formula & space group & case & functional & remark & magnetization M [μB/atom] & expt. \\
\hline
Co$_{3}$NiCu$_{2}$Sn$_{2}$ & No. 69 & - & rVV10 & - & 0.1 & - \\
CoV2O6 & C2/m & - & optB86b-vdW & - & 0.3 & saturation moment per atom = 0.5 μB (powder, in a saturating field, 2 K, SQUID-VSM) \\
FeCo$_{3}$Mn$_{4}$ & No. 229 & - & HSE06 & - & 2.9 & - \\
TiV$_{2}$Mo & No. 225 & lattice fixed to that of TiNb$_{2}$Mo & LDA+SOC & - & 0.0 & - \\
NiPt & R-3m & - & PBEsol & - & 0.5 & NiPt (disordered, Fm-3m): saturation moment per atom = 0.25 μB (disordered, vibrating sample magnetometer) \\
SrRuIrO$_{6}$ & No. 149 & - & PBEsol & - & 0.1 & - \\
NbVF$_{6}$ & No. 139 & -0.5% strain applied along the [110] axis & PBEsol & - & 0.0 & - \\
CrFe$_{4}$Pd & No. 216 & - & r2SCAN & - & 2.6 & - \\
Y$_{2}$VAu$_{3}$ & No. 166 & - & rMS-RPBEl & - & 0.6 & - \\
VGaF$_{6}$ & No. 148 & under biaxial strain of +2.25% in the (0001) plane & MS2 & - & 0.2 & - \\
Sc$_{3}$ZrTi$_{2}$Co$_{6}$ & No. 65 & - & PBEsol & doubtful: two programs disagree under PBEsol & 0.2 & - \\
CoB2O4 & C2/c & - & PBEsol+U & not the ground state & 0.4 & - \\
Ce3CoSn & Pm-3m & - & PBEsol+SOC & - & 0.3 & - \\
Na$_{2}$Rh & No. 225 & - & optPBE-vdW & - & 0.3 & - \\
D019 Mn$_{3}$Ge & - & under biaxial strain of +1.6% in the (0001) plane & LDA (VWN) & - & 2.2 & unstrained Mn3Ge (D0_22, I4/mmm): saturation moment per atom = 0.23 μB (298 K, composition Mn3.4Ge) \\
CsCl-type cobalt monosilicide & No. 221 & -2.25% (001) biaxial strain, out-of-plane dimension fixed & r²SCAN+SOC & - & 0.4 & - \\